Relaxed structures from a DFT study of Rh on Ga's site in GaP (F-43m)

They can include metastable forms and reference structures, such as a clean host or a free molecule. Learned potentials proposed many of the starting structures, and made any amorphous part.

A periodic cell (Ga26P27Rh, charge -2, net moment 2 μB), relaxed in DD-RSH-CAM:
54
Lattice="-8.178 0 8.178 0 8.178 8.178 -8.178 8.178 0" pbc="T T T"
P -4.088 4.082 4.089
P -6.813 6.794 4.087
P -9.541 9.536 4.082
Ga -8.172 8.171 5.444
Ga -5.47 5.43 5.473
Ga -10.893 10.903 5.463
P -6.819 4.032 6.822
P -9.538 6.799 6.817
P -4.084 6.794 6.817
P -12.274 9.537 6.816
P -6.814 9.548 6.817
P -9.542 12.297 6.814
Rh -8.186 0.204 8.171
Ga -8.178 5.411 8.178
Ga -10.912 8.17 8.183
Ga -5.443 8.171 8.175
Ga -13.648 10.852 8.243
Ga -8.177 10.935 8.179
Ga -10.849 13.691 8.234
P -9.533 4.032 9.538
P -12.27 6.794 9.543
P -6.816 6.798 9.54
P -9.54 9.548 9.541
P -4.079 9.537 9.542
P -12.258 12.278 9.523
P -6.811 12.298 9.544
P -9.441 15.1 9.454
P -14.949 9.457 9.589
Ga -10.883 5.431 10.885
Ga -13.607 8.186 10.928
Ga -8.181 8.171 10.912
Ga -16.292 10.852 10.889
Ga -10.912 10.923 10.915
Ga -5.463 10.902 10.892
Ga -13.618 13.614 10.914
Ga -8.232 13.687 10.855
Ga -10.863 16.314 10.864
P -9.538 6.794 12.271
P -12.266 9.546 12.268
P -6.813 9.537 12.276
P -15.01 12.28 12.275
P -9.524 12.28 12.259
P -12.266 15.007 12.268
Ga -10.925 8.186 13.607
Ga -13.62 10.923 13.621
Ga -8.24 10.859 13.641
Ga -10.915 13.612 13.621
Ga -16.3 13.69 13.683
Ga -13.67 16.314 13.672
P -9.595 9.481 14.934
P -12.276 12.28 15.012
P -15.084 15.101 15.09
Ga -10.89 10.858 16.292
Ga -13.681 13.689 16.301

A periodic cell (Ga26P27Rh, charge -3, net moment 1 μB), relaxed in DD-RSH-CAM:
54
Lattice="-8.178 0 8.178 0 8.178 8.178 -8.178 8.178 0" pbc="T T T"
P -4.084 4.087 4.085
P -6.814 6.801 4.057
P -9.534 9.542 4.054
Ga -8.171 8.173 5.42
Ga -5.458 5.464 5.461
Ga -10.902 10.88 5.453
P -6.809 4.064 6.811
P -9.538 6.812 6.811
P -4.051 6.802 6.815
P -12.301 9.54 6.821
P -6.804 9.535 6.808
P -9.548 12.272 6.804
Rh -8.164 0.092 8.171
Ga -8.176 5.426 8.177
Ga -10.93 8.171 8.18
Ga -5.415 8.173 8.172
Ga -8.173 10.919 8.174
Ga -10.838 13.667 8.242
Ga -13.673 10.872 8.258
P -9.415 15.055 9.426
P -9.54 4.059 9.542
P -12.3 6.803 9.534
P -6.808 6.813 9.538
P -15.022 9.487 9.519
P -9.542 9.539 9.543
P -4.046 9.541 9.535
P -12.26 12.274 9.526
P -6.804 12.275 9.547
Ga -8.242 13.664 10.845
Ga -10.828 16.285 10.834
Ga -10.891 5.465 10.885
Ga -13.666 8.238 10.867
Ga -8.179 8.171 10.928
Ga -16.272 10.875 10.865
Ga -10.923 10.912 10.927
Ga -5.449 10.882 10.896
Ga -13.609 13.617 10.913
P -9.536 6.8 12.294
P -12.261 9.51 12.266
P -6.815 9.54 12.294
P -14.992 12.275 12.265
P -9.524 12.269 12.265
P -12.262 15.018 12.266
Ga -13.6 10.911 13.605
Ga -10.912 13.61 13.613
Ga -10.859 8.24 13.664
Ga -8.253 10.869 13.67
Ga -16.289 13.658 13.68
Ga -13.697 16.286 13.694
P -9.499 9.481 15.02
P -12.262 12.271 15.002
P -15.105 15.043 15.096
Ga -10.852 10.868 16.268
Ga -13.686 13.662 16.284

A periodic cell (Ga26P27Rh, charge +1, net moment 1 μB), relaxed in DD-RSH-CAM:
54
Lattice="-8.178 0 8.178 0 8.178 8.178 -8.178 8.178 0" pbc="T T T"
Ga -5.449 5.473 0.032
Ga -2.727 0.061 2.727
Ga -5.454 2.741 2.724
Ga -2.718 5.431 2.723
Ga -8.15 5.472 2.731
Ga -8.189 10.884 2.72
Ga -5.414 8.152 2.764
P -4.086 4.084 4.09
P -6.806 6.814 4.112
P -9.53 9.543 4.109
Ga -5.451 0.061 5.45
Ga -2.758 8.164 5.419
Ga -2.722 2.741 5.455
Ga -5.455 5.431 5.458
Ga -10.897 5.456 5.459
Ga -0.028 5.479 5.453
Ga -8.173 8.174 5.469
Ga -5.457 10.906 5.46
P -6.825 4.069 6.819
P -9.534 6.807 6.821
P -4.107 6.819 6.806
P -12.246 9.542 6.825
P -6.817 9.547 6.819
P -9.533 12.275 6.82
Ga -2.723 5.479 8.145
Rh -8.176 0.027 8.181
Ga -5.46 2.706 8.162
Ga -8.177 5.443 8.179
Ga -10.886 8.173 8.183
Ga -5.465 8.175 8.175
Ga -8.176 10.908 8.18
Ga -2.722 10.885 8.182
P -9.534 4.067 9.532
P -6.819 6.809 9.536
P -14.994 9.421 9.541
P -9.537 9.547 9.539
P -4.107 9.545 9.531
P -12.264 12.269 9.541
P -6.818 12.275 9.539
P -9.478 15.061 9.494
P -12.243 6.815 9.55
Ga -5.46 5.455 10.896
Ga -8.181 8.175 10.889
Ga -10.896 10.906 10.899
P -9.548 6.819 12.25
P -6.825 9.545 12.249
P -12.268 9.566 12.266
P -14.991 12.27 12.271
P -9.543 12.274 12.263
P -12.267 14.992 12.266
Ga -8.178 10.887 13.631
P -9.539 9.442 14.99
P -12.27 12.272 14.992
P -15.04 15.063 15.056

A periodic cell (Ga26P27Rh, net moment 2 μB), relaxed in DD-RSH-CAM:
54
Lattice="-8.178 0 8.178 0 8.178 8.178 -8.178 8.178 0" pbc="T T T"
Ga -5.459 5.449 0.019
Ga -2.684 0.019 2.685
Ga -5.442 2.71 2.734
Ga -8.159 5.446 2.724
P -4.089 4.088 4.089
P -6.808 6.822 4.081
P -9.527 9.545 4.079
Ga -2.737 2.71 5.443
Ga -5.449 5.463 5.45
Ga -8.174 8.177 5.448
Ga -5.495 0.019 5.492
Ga -8.194 2.731 5.471
Ga -0.022 5.446 5.453
Ga -10.905 5.459 5.452
P -6.812 4.096 6.811
P -9.54 6.818 6.816
P -4.08 6.824 6.808
P -12.279 9.543 6.83
P -6.809 9.54 6.811
P -9.548 12.241 6.808
Ga -10.881 2.728 8.163
Ga -5.471 2.732 8.189
Ga -8.178 5.453 8.178
Ga -2.719 5.451 8.155
Ga -10.909 8.176 8.182
Ga -5.447 8.177 8.175
Ga -8.178 10.894 8.178
Rh -8.169 16.335 8.185
P -9.544 4.096 9.544
P -12.278 6.824 9.548
P -6.815 6.818 9.541
P -15.025 9.514 9.518
P -9.546 9.54 9.546
P -4.075 9.545 9.526
P -6.807 12.243 9.549
P -12.263 12.275 9.542
P -9.467 14.979 9.473
Ga -8.166 2.736 10.89
Ga -10.908 5.463 10.904
Ga -5.449 5.461 10.905
Ga -13.642 8.21 10.895
Ga -8.181 8.177 10.908
Ga -10.909 10.906 10.911
P -9.548 6.822 12.273
P -12.264 9.54 12.27
P -6.83 9.547 12.278
P -14.988 12.276 12.27
P -9.542 12.275 12.267
P -12.265 15.018 12.269
Ga -10.886 8.21 13.644
Ga -13.622 10.906 13.626
P -9.5 9.505 15.026
P -12.267 12.274 14.994
P -15.067 14.977 15.059

A periodic cell (Ga26P27Rh, charge -2), relaxed in DD-RSH-CAM:
54
Lattice="-8.178 0 8.178 0 8.178 8.178 -8.178 8.178 0" pbc="T T T"
P -4.09 4.082 4.09
P -6.807 6.798 4.084
P -9.532 9.541 4.08
Ga -8.17 8.17 5.44
Ga -5.464 5.439 5.473
Ga -10.904 10.889 5.458
P -6.82 4.047 6.821
P -9.541 6.808 6.817
P -4.073 6.804 6.812
P -12.285 9.537 6.824
P -6.81 9.542 6.812
P -9.543 12.272 6.809
Rh -8.183 0.158 8.176
Ga -8.177 5.427 8.177
Ga -10.919 8.171 8.185
Ga -5.437 8.17 8.172
Ga -13.653 10.871 8.244
Ga -8.177 10.916 8.178
Ga -10.851 13.672 8.218
P -9.427 15.069 9.438
P -9.531 4.049 9.536
P -12.28 6.802 9.545
P -6.816 6.808 9.542
P -9.544 9.543 9.544
P -4.068 9.535 9.532
P -12.255 12.284 9.532
P -6.813 12.274 9.548
P -14.968 9.478 9.573
Ga -10.891 5.437 10.885
Ga -13.626 8.202 10.913
Ga -8.185 8.172 10.917
Ga -16.292 10.872 10.887
Ga -10.916 10.915 10.918
Ga -5.451 10.889 10.895
Ga -13.618 13.624 10.915
Ga -8.22 13.672 10.861
Ga -10.842 16.319 10.851
P -9.545 6.797 12.272
P -12.266 9.536 12.269
P -6.82 9.542 12.277
P -15 12.284 12.278
P -9.532 12.282 12.257
P -12.267 15.02 12.268
Ga -10.904 8.204 13.621
Ga -13.615 10.916 13.619
Ga -8.241 10.873 13.646
Ga -10.915 13.622 13.618
Ga -16.315 13.672 13.677
Ga -13.691 16.32 13.684
P -9.569 9.491 14.958
P -12.277 12.285 15.004
P -15.103 15.071 15.101
Ga -10.881 10.874 16.291
Ga -13.682 13.672 16.315

A periodic cell (Ga26P27Rh, charge -1, net moment 3 μB), relaxed in DD-RSH-CAM:
54
Lattice="-8.178 0 8.178 0 8.178 8.178 -8.178 8.178 0" pbc="T T T"
P -4.085 4.092 4.086
P -6.809 6.818 4.073
P -9.536 9.545 4.079
Ga -8.173 8.178 5.44
Ga -5.45 5.464 5.45
Ga -10.894 10.907 5.452
P -6.805 4.081 6.806
P -9.536 6.811 6.812
P -4.072 6.818 6.81
P -12.269 9.546 6.81
P -6.807 9.542 6.81
P -9.534 12.278 6.812
Ga -8.172 5.438 8.174
Ga -10.907 8.179 8.174
Ga -5.439 8.178 8.175
Ga -13.648 10.885 8.197
Ga -8.173 10.912 8.175
Ga -10.888 13.644 8.195
Rh -8.168 16.316 8.179
P -9.54 4.082 9.542
P -12.272 6.818 9.539
P -6.81 6.811 9.538
P -15.019 9.51 9.506
P -9.538 9.542 9.541
P -4.076 9.546 9.539
P -12.265 12.26 9.53
P -6.81 12.28 9.537
P -9.528 15.003 9.53
Ga -10.897 5.462 10.899
Ga -13.645 8.214 10.88
Ga -8.171 8.179 10.91
Ga -16.328 10.885 10.877
Ga -10.907 10.908 10.912
Ga -5.452 10.907 10.895
Ga -13.623 13.618 10.903
Ga -8.197 13.643 10.89
Ga -10.888 16.343 10.89
P -9.537 6.819 12.275
P -12.26 9.53 12.265
P -6.808 9.547 12.273
P -14.995 12.259 12.26
P -9.525 12.259 12.27
P -12.261 14.992 12.264
Ga -10.876 8.214 13.65
Ga -13.615 10.907 13.619
Ga -16.329 13.644 13.636
Ga -10.9 13.617 13.625
Ga -13.636 16.342 13.637
Ga -8.2 10.881 13.653
P -9.498 9.504 15.028
P -12.255 12.258 15
P -14.995 15.002 14.998
Ga -10.873 10.881 16.328
Ga -13.634 13.643 16.33

A periodic cell (Ga26P27Rh, charge +2), relaxed in HSE06:
54
Lattice="-8.178 0 8.178 0 8.178 8.178 -8.178 8.178 0" pbc="T T T"
Ga -5.428 5.441 0.049
Ga -2.722 2.731 0.063
Ga -2.749 0.066 2.747
Ga -5.452 2.749 2.729
Ga -0.059 2.735 2.724
Ga -8.136 5.442 2.748
Ga -2.736 5.465 2.736
Ga -5.451 8.16 2.727
P -4.088 4.095 4.089
P -6.819 6.829 4.096
P -9.538 9.541 4.109
Ga -5.43 0.067 5.429
Ga -2.727 2.747 5.449
Ga -0.047 5.444 5.429
Ga -5.445 5.463 5.438
Ga -8.12 2.73 5.458
Ga -10.888 5.454 5.468
Ga -8.176 8.182 5.468
Ga -2.724 8.159 5.456
Ga -5.456 10.892 5.458
P -6.816 4.115 6.814
P -9.538 6.82 6.816
P -4.102 6.828 6.815
P -12.244 9.541 6.817
P -6.816 9.545 6.816
P -9.532 12.26 6.822
Ga -5.452 2.737 8.113
Ga -2.749 5.444 8.124
Ga -8.178 5.475 8.179
Ga -10.886 8.181 8.18
Ga -5.469 8.183 8.176
Ga -8.178 10.895 8.179
Rh -8.17 16.275 8.184
P -9.54 4.114 9.542
P -12.257 6.829 9.54
P -6.815 6.82 9.54
P -15.072 9.482 9.457
P -9.54 9.545 9.54
P -4.111 9.542 9.541
P -12.275 12.252 9.549
P -6.823 12.262 9.535
P -9.529 15.023 9.523
Ga -5.467 5.456 10.889
Ga -8.18 8.182 10.887
Ga -10.896 10.894 10.9
P -6.817 9.54 12.247
P -9.539 6.83 12.259
P -12.264 9.55 12.269
P -14.985 12.252 12.26
P -9.546 12.25 12.279
P -12.265 14.972 12.268
P -12.255 12.249 14.987
P -15.005 15.023 15.009
P -9.452 9.471 15.086

A periodic cell (Ga26P27Rh), relaxed in HSE06 with forces of up to 0.11 eV/Å left:
54
Lattice="-8.178 0 8.178 0 8.178 8.178 -8.178 8.178 0" pbc="T T T"
Ga -2.697 0.043 2.697
Ga -2.702 5.394 2.706
Ga -8.177 5.516 2.695
Ga -8.14 10.849 2.723
Ga -5.358 8.127 2.821
P -4.087 4.067 4.09
P -6.8 6.791 4.121
P -9.527 9.537 4.107
Ga -2.81 8.137 5.366
Ga -5.481 0.041 5.48
Ga -5.471 5.393 5.476
Ga -8.168 8.165 5.467
Ga -10.894 10.908 5.464
P -6.835 4.015 6.83
P -9.532 6.793 6.823
P -4.115 6.795 6.802
P -12.251 9.536 6.831
P -6.817 9.552 6.82
P -9.538 12.291 6.815
Ga -2.722 10.853 8.131
Rh -8.177 0.25 8.184
Ga -8.177 5.412 8.18
Ga -13.667 5.519 8.18
Ga -2.688 5.52 8.171
Ga -10.889 8.165 8.188
Ga -5.464 8.167 8.17
Ga -13.638 10.848 8.214
Ga -8.176 10.928 8.179
P -9.416 15.135 9.427
P -9.524 4.015 9.524
P -6.821 6.796 9.535
P -4.102 9.541 9.526
P -9.536 9.552 9.537
P -12.255 12.286 9.529
P -6.814 12.293 9.542
P -12.237 6.791 9.555
P -14.899 9.36 9.642
Ga -8.186 8.167 10.891
Ga -10.896 10.926 10.897
Ga -5.462 10.908 10.894
Ga -13.625 13.634 10.907
P -9.553 6.795 12.24
P -6.829 9.539 12.253
P -12.266 9.586 12.269
P -15.002 12.287 12.278
P -9.536 12.295 12.252
P -12.266 15.02 12.266
Ga -13.636 10.927 13.639
Ga -8.226 10.857 13.625
Ga -10.911 13.635 13.626
Ga -8.18 5.519 13.664
P -9.632 9.389 14.89
P -12.281 12.292 15.004
P -15.112 15.138 15.116

A periodic cell (Ga26P27Rh, charge -1, atomic moments summing to 0.7 μB), relaxed in HSE06:
54
Lattice="-8.178 0 8.178 0 8.178 8.178 -8.178 8.178 0" pbc="T T T"
Ga -10.83 8.176 2.658
P -4.081 4.07 4.087
P -6.798 6.798 4.091
P -9.52 9.536 4.078
Ga -8.166 8.167 5.445
Ga -5.458 5.424 5.465
Ga -10.9 10.883 5.451
P -6.817 4.045 6.822
P -9.532 6.805 6.817
P -4.08 6.798 6.801
P -12.275 9.534 6.828
P -6.804 9.539 6.811
P -9.543 12.261 6.805
Rh -8.179 0.16 8.167
Ga -8.173 5.425 8.177
Ga -10.907 8.165 8.184
Ga -5.436 8.167 8.168
Ga -13.645 10.871 8.23
Ga -8.172 10.91 8.175
Ga -10.854 13.667 8.184
P -9.385 15.051 9.414
P -9.529 4.043 9.53
P -12.263 6.796 9.549
P -6.81 6.805 9.534
P -9.537 9.539 9.54
P -4.071 9.537 9.525
P -12.252 12.287 9.532
P -6.801 12.261 9.546
P -14.95 9.449 9.595
Ga -10.885 5.425 10.886
Ga -13.595 8.183 10.935
Ga -8.18 8.164 10.905
Ga -16.299 10.879 10.89
Ga -10.904 10.917 10.905
Ga -5.446 10.884 10.901
Ga -13.612 13.637 10.91
Ga -8.18 13.657 10.872
P -9.545 6.796 12.263
P -6.825 9.535 12.272
P -12.26 9.554 12.264
P -14.987 12.287 12.273
P -9.538 12.29 12.253
P -12.26 15.037 12.263
Ga -10.925 8.187 13.594
Ga -13.617 10.917 13.623
Ga -8.226 10.885 13.631
Ga -10.911 13.637 13.618
Ga -5.515 8.174 13.69
Ga -16.341 13.659 13.661
P -9.587 9.48 14.924
P -12.271 12.289 14.993
P -15.124 15.047 15.124
Ga -10.886 10.878 16.295
Ga -13.663 13.661 16.342

A periodic cell (Ga26P27Rh, charge -2, atomic moments summing to 1.4 μB), relaxed in HSE06:
54
Lattice="-8.178 0 8.178 0 8.178 8.178 -8.178 8.178 0" pbc="T T T"
P -4.088 4.08 4.09
P -6.812 6.796 4.086
P -9.538 9.536 4.085
Ga -8.171 8.17 5.446
Ga -5.469 5.433 5.471
Ga -10.893 10.902 5.463
P -6.819 4.035 6.821
P -9.539 6.798 6.817
P -4.083 6.796 6.815
P -12.272 9.537 6.819
P -6.813 9.548 6.817
P -9.542 12.295 6.815
Rh -8.185 0.19 8.173
Ga -8.178 5.412 8.178
Ga -10.911 8.17 8.184
Ga -5.443 8.171 8.174
Ga -13.649 10.852 8.242
Ga -8.177 10.934 8.179
Ga -10.85 13.691 8.232
P -9.534 4.034 9.538
P -12.271 6.797 9.544
P -6.815 6.798 9.54
P -9.54 9.548 9.542
P -4.08 9.537 9.539
P -12.259 12.278 9.524
P -6.811 12.296 9.544
P -9.445 15.098 9.458
P -14.952 9.454 9.586
Ga -10.885 5.433 10.886
Ga -13.609 8.191 10.926
Ga -8.181 8.171 10.911
Ga -16.293 10.853 10.888
Ga -10.913 10.923 10.915
Ga -5.463 10.9 10.892
Ga -13.618 13.615 10.915
Ga -8.23 13.686 10.856
Ga -10.864 16.32 10.865
P -9.54 6.797 12.271
P -12.266 9.545 12.268
P -6.816 9.537 12.274
P -15.008 12.279 12.274
P -9.526 12.28 12.259
P -12.266 15.007 12.268
Ga -10.923 8.191 13.609
Ga -13.619 10.923 13.62
Ga -8.241 10.859 13.643
Ga -10.915 13.613 13.62
Ga -16.303 13.689 13.682
Ga -13.669 16.321 13.67
P -9.59 9.476 14.938
P -12.276 12.279 15.009
P -15.081 15.099 15.086
Ga -10.888 10.858 16.291
Ga -13.68 13.689 16.303

A periodic cell (Ga26P27Rh, charge -3, atomic moments summing to 0.7 μB), relaxed in HSE06:
54
Lattice="-8.178 0 8.178 0 8.178 8.178 -8.178 8.178 0" pbc="T T T"
P -4.083 4.085 4.085
P -6.812 6.803 4.059
P -9.532 9.541 4.056
Ga -8.171 8.173 5.421
Ga -5.458 5.463 5.46
Ga -10.902 10.879 5.453
P -6.809 4.064 6.812
P -9.538 6.811 6.811
P -4.053 6.804 6.813
P -12.299 9.539 6.823
P -6.805 9.534 6.809
P -9.547 12.27 6.804
Rh -8.165 0.082 8.171
Ga -8.176 5.427 8.177
Ga -10.929 8.171 8.18
Ga -5.416 8.174 8.172
Ga -8.174 10.919 8.175
Ga -10.841 13.665 8.238
Ga -13.67 10.875 8.258
P -9.419 15.046 9.43
P -9.539 4.06 9.542
P -12.299 6.804 9.536
P -6.807 6.812 9.538
P -15.021 9.493 9.521
P -9.542 9.537 9.543
P -4.048 9.54 9.534
P -12.259 12.275 9.529
P -6.803 12.273 9.546
Ga -8.238 13.663 10.848
Ga -10.829 16.287 10.834
Ga -10.891 5.464 10.885
Ga -13.666 8.243 10.867
Ga -8.179 8.17 10.927
Ga -16.271 10.878 10.868
Ga -10.923 10.913 10.927
Ga -5.45 10.882 10.896
Ga -13.608 13.618 10.913
P -9.538 6.802 12.294
P -12.261 9.515 12.266
P -6.816 9.539 12.293
P -14.988 12.276 12.265
P -9.527 12.27 12.264
P -12.262 15.017 12.266
Ga -13.6 10.911 13.606
Ga -10.913 13.612 13.612
Ga -10.86 8.245 13.664
Ga -8.253 10.872 13.667
Ga -16.291 13.656 13.676
Ga -13.697 16.289 13.694
P -9.502 9.488 15.018
P -12.261 12.271 14.998
P -15.101 15.034 15.092
Ga -10.855 10.871 16.269
Ga -13.682 13.66 16.286

A periodic cell (Ga26P27Rh, charge +1, atomic moments summing to 0.7 μB), relaxed in HSE06:
54
Lattice="-8.178 0 8.178 0 8.178 8.178 -8.178 8.178 0" pbc="T T T"
Ga -5.447 5.473 0.026
Ga -2.73 0.052 2.729
Ga -5.454 2.742 2.723
Ga -0.014 2.71 2.725
Ga -2.718 5.435 2.722
Ga -8.157 5.471 2.732
Ga -5.418 8.161 2.76
P -4.087 4.086 4.091
P -6.805 6.812 4.105
P -9.536 9.54 4.107
Ga -5.448 0.053 5.447
Ga -2.755 8.167 5.422
Ga -2.721 2.743 5.455
Ga -5.457 5.436 5.459
Ga -10.898 5.456 5.459
Ga -0.024 5.476 5.451
Ga -8.172 8.174 5.462
Ga -5.456 10.903 5.458
P -6.825 4.067 6.823
P -9.536 6.811 6.819
P -4.104 6.816 6.807
P -12.247 9.54 6.819
P -6.816 9.543 6.819
P -9.534 12.275 6.821
Ga -2.724 5.478 8.15
Rh -8.176 0.032 8.179
Ga -5.453 2.709 8.16
Ga -8.177 5.45 8.178
Ga -10.893 8.175 8.183
Ga -5.461 8.176 8.176
Ga -8.176 10.909 8.18
Ga -2.725 10.891 8.185
P -9.53 4.067 9.531
P -6.818 6.81 9.539
P -14.99 9.436 9.546
P -9.536 9.543 9.54
P -4.102 9.542 9.536
P -12.264 12.266 9.543
P -6.817 12.277 9.54
P -9.487 15.053 9.501
P -12.249 6.813 9.552
Ga -5.458 5.456 10.898
Ga -8.179 8.176 10.895
Ga -10.898 10.903 10.899
P -9.547 6.815 12.253
P -6.819 9.544 12.253
P -12.266 9.56 12.267
P -14.988 12.266 12.27
P -9.547 12.269 12.263
P -12.266 14.988 12.268
Ga -8.174 10.893 13.627
P -9.544 9.457 14.985
P -12.269 12.268 14.989
P -15.033 15.052 15.047

A periodic cell (Ga26P27Rh, charge -4), relaxed in HSE06:
54
Lattice="-8.178 0 8.178 0 8.178 8.178 -8.178 8.178 0" pbc="T T T"
P -4.09 4.1 4.088
P -6.819 6.819 4.059
P -9.547 9.542 4.072
Ga -8.177 8.178 5.431
Ga -5.468 5.475 5.467
Ga -10.89 10.913 5.468
P -6.812 4.053 6.813
P -9.543 6.803 6.812
P -4.059 6.818 6.822
P -12.286 9.543 6.81
P -6.806 9.552 6.806
P -9.536 12.309 6.821
Rh -8.178 0.008 8.18
Ga -8.178 5.416 8.177
Ga -10.925 8.178 8.179
Ga -5.431 8.179 8.177
Ga -8.177 10.933 8.178
Ga -13.678 10.846 8.27
Ga -10.848 13.689 8.27
P -9.542 4.053 9.544
P -12.296 6.818 9.535
P -6.813 6.805 9.543
P -15.072 9.454 9.465
P -4.068 9.542 9.546
P -12.273 12.267 9.528
P -6.82 12.311 9.535
P -9.475 15.083 9.483
P -9.548 9.552 9.55
Ga -13.686 8.275 10.847
Ga -8.268 13.691 10.849
Ga -10.888 5.474 10.887
Ga -8.178 8.179 10.925
Ga -16.265 10.844 10.858
Ga -10.934 10.924 10.939
Ga -5.468 10.912 10.885
Ga -13.622 13.596 10.914
Ga -10.872 16.279 10.875
P -9.535 6.818 12.296
P -12.265 9.514 12.269
P -6.808 9.543 12.285
P -15.006 12.267 12.261
P -9.523 12.264 12.274
P -12.268 14.97 12.267
Ga -13.596 10.925 13.598
Ga -10.914 13.59 13.619
Ga -10.844 8.276 13.689
Ga -8.272 10.841 13.679
Ga -16.266 13.69 13.686
Ga -13.662 16.279 13.66
P -12.259 12.264 15.012
P -9.454 9.449 15.076
P -15.056 15.084 15.056
Ga -10.851 10.842 16.261
Ga -13.686 13.691 16.263

A periodic cell (Ga26P27Rh, atomic moments summing to 1.3 μB), relaxed in HSE06:
54
Lattice="-8.178 0 8.178 0 8.178 8.178 -8.178 8.178 0" pbc="T T T"
Ga -5.459 5.448 0.016
Rh -8.171 8.175 0.006
Ga -2.684 0.017 2.685
Ga -5.444 2.711 2.733
Ga -8.162 5.445 2.723
P -4.089 4.085 4.089
P -6.81 6.819 4.081
P -9.527 9.543 4.079
Ga -2.736 2.711 5.444
Ga -5.448 5.462 5.449
Ga -8.174 8.177 5.447
Ga -5.495 0.017 5.491
Ga -8.19 2.733 5.468
Ga -0.02 5.446 5.454
Ga -10.905 5.459 5.452
P -6.812 4.098 6.812
P -9.541 6.819 6.816
P -4.08 6.821 6.81
P -12.28 9.541 6.829
P -6.809 9.539 6.811
P -9.547 12.242 6.809
Ga -10.883 2.73 8.167
Ga -5.469 2.734 8.186
Ga -2.719 5.45 8.157
Ga -8.178 5.456 8.178
Ga -10.909 8.176 8.182
Ga -5.447 8.177 8.175
Ga -8.178 10.895 8.178
P -9.543 4.097 9.544
P -12.278 6.821 9.546
P -6.814 6.819 9.541
P -15.016 9.517 9.527
P -9.546 9.539 9.546
P -4.075 9.543 9.527
P -6.808 12.244 9.548
P -12.265 12.273 9.543
P -9.464 14.979 9.47
Ga -8.169 2.738 10.892
Ga -10.909 5.463 10.905
Ga -5.449 5.462 10.905
Ga -13.639 8.204 10.899
Ga -8.181 8.177 10.908
Ga -10.908 10.906 10.911
P -9.546 6.819 12.273
P -12.264 9.542 12.27
P -6.829 9.545 12.278
P -14.986 12.275 12.268
P -9.544 12.273 12.269
P -12.265 15.016 12.269
Ga -10.89 8.204 13.64
Ga -13.623 10.906 13.626
P -9.51 9.51 15.017
P -12.265 12.272 14.993
P -15.07 14.978 15.062

A periodic cell (Ga26P27Rh, charge -2), relaxed in HSE06:
54
Lattice="-8.178 0 8.178 0 8.178 8.178 -8.178 8.178 0" pbc="T T T"
P -4.089 4.082 4.088
P -6.809 6.804 4.07
P -9.525 9.542 4.06
Ga -8.171 8.173 5.431
Ga -10.92 10.865 5.444
Ga -5.455 5.46 5.464
Ga -8.163 13.628 5.48
P -6.816 4.078 6.82
P -9.546 6.824 6.816
P -4.054 6.808 6.811
P -12.312 9.541 6.832
P -6.802 9.534 6.808
P -9.555 12.234 6.799
Rh -8.172 0.078 8.183
Ga -8.177 5.45 8.179
Ga -10.937 8.174 8.184
Ga -5.418 8.175 8.171
Ga -8.179 10.896 8.178
Ga -10.846 13.643 8.201
Ga -5.511 13.644 8.151
Ga -13.669 10.901 8.253
P -9.363 14.99 9.399
P -9.539 4.078 9.538
P -12.303 6.808 9.543
P -6.807 6.826 9.541
P -9.554 9.534 9.549
P -4.043 9.542 9.525
P -12.257 12.293 9.541
P -15.014 9.519 9.557
P -6.802 12.236 9.555
Ga -10.797 16.317 10.809
Ga -10.903 5.461 10.889
Ga -13.661 8.236 10.886
Ga -8.186 8.172 10.925
Ga -16.292 10.915 10.887
Ga -10.924 10.914 10.923
Ga -5.44 10.865 10.91
Ga -13.61 13.645 10.917
Ga -8.196 13.63 10.873
P -9.549 6.804 12.286
P -12.264 9.527 12.269
P -6.83 9.539 12.297
P -14.978 12.291 12.274
P -9.549 12.289 12.265
P -12.264 15.054 12.268
Ga -13.605 10.913 13.615
Ga -10.924 13.64 13.619
Ga -10.871 8.238 13.65
Ga -8.244 10.909 13.653
Ga -13.735 16.315 13.725
P -9.513 9.511 14.988
P -12.273 12.29 14.998
P -15.173 14.989 15.131
Ga -10.861 10.896 16.279

A periodic cell (Ga26P27Rh, charge +2), relaxed in DD-RSH-CAM:
54
Lattice="-8.178 0 8.178 0 8.178 8.178 -8.178 8.178 0" pbc="T T T"
Ga -5.432 5.445 0.045
Ga -2.721 2.731 0.059
Ga -2.749 0.069 2.747
Ga -5.454 2.748 2.729
Ga -0.056 2.735 2.723
Ga -8.138 5.445 2.743
Ga -2.737 5.466 2.737
Ga -5.455 8.164 2.721
P -4.088 4.095 4.09
P -6.817 6.829 4.093
P -9.537 9.543 4.109
Ga -5.432 0.066 5.431
Ga -0.044 5.448 5.434
Ga -5.446 5.462 5.44
Ga -8.125 2.723 5.461
Ga -2.727 2.746 5.451
Ga -10.887 5.453 5.466
Ga -8.175 8.182 5.467
Ga -2.718 8.163 5.46
Ga -5.455 10.892 5.457
P -6.817 4.112 6.815
P -9.537 6.819 6.815
P -4.1 6.829 6.814
P -12.244 9.54 6.818
P -6.815 9.545 6.816
P -9.53 12.261 6.822
Ga -5.455 2.73 8.117
Ga -2.744 5.446 8.126
Ga -8.179 5.472 8.18
Ga -10.886 8.179 8.18
Ga -5.467 8.183 8.176
Ga -8.177 10.893 8.178
Rh -8.17 16.271 8.186
P -15.084 9.475 9.449
P -9.542 4.114 9.543
P -12.258 6.829 9.54
P -6.814 6.82 9.539
P -9.539 9.544 9.54
P -4.112 9.545 9.54
P -12.274 12.252 9.548
P -6.823 12.263 9.533
P -9.525 15.033 9.518
Ga -5.467 5.456 10.889
Ga -8.18 8.179 10.887
Ga -10.895 10.892 10.899
P -6.819 9.54 12.247
P -9.539 6.83 12.261
P -12.263 9.547 12.268
P -9.544 12.25 12.278
P -14.985 12.253 12.261
P -12.266 14.972 12.268
P -12.256 12.251 14.986
P -15.012 15.033 15.015
P -9.443 9.462 15.099
